Hf2Y2O5S2 [I4/mmm]
functional: r²SCAN
average volume per atom: 16 Å3/atom

Ni3TlO6 [C2/m]
functional: r²SCAN
average volume per atom: 12 Å3/atom

Sr3As4 [Fdd2]
functional: r2SCAN+rVV10
average volume per atom: 28 Å3/atom
observed: volume 28.30 Å³/atom (diffraction)

AgLaO3 [Pnma]
functional: r²SCAN
average volume per atom: 14 Å3/atom

SrNa2O2 [P-3m1]
functional: r²SCAN
average volume per atom: 15 Å3/atom

InZn3CuS5 [C2221]
functional: r2SCAN+rVV10
average volume per atom: 20 Å3/atom

FePO4 [Cmcm]
functional: r2SCAN+U
average volume per atom: 11 Å3/atom
observed: FePO4 (P3121): volume 13.62 Å³/atom (173 K, diffraction)

SnTe [Cmcm]
functional: r2SCAN+rVV10
average volume per atom: 32 Å3/atom
observed: SnTe (Fm-3m): volume 31.45 Å³/atom (diffraction)

In2Te2S [Imm2]
functional: r²SCAN
average volume per atom: 34 Å3/atom

ZnBa2TeO6 [Fm-3m]
functional: r²SCAN
average volume per atom: 14 Å3/atom

Al6Sr5 [C2/m]
functional: r²SCAN
average volume per atom: 32 Å3/atom

Cd4TeS3 [I-42m]
functional: r2SCAN+rVV10
average volume per atom: 27 Å3/atom

Al4Fe3Mn2 [P1]
functional: r²SCAN
average volume per atom: 13 Å3/atom

Ni3MnGe2 [P21/m]
functional: r²SCAN
average volume per atom: 13 Å3/atom

Tl3AsO4 [P63]
functional: r2SCAN+rVV10
average volume per atom: 20 Å3/atom

scheelite-type MoCaO4
functional: r2SCAN+rVV10
average volume per atom: 13 Å3/atom
observed: volume 12.98 Å³/atom (diffraction)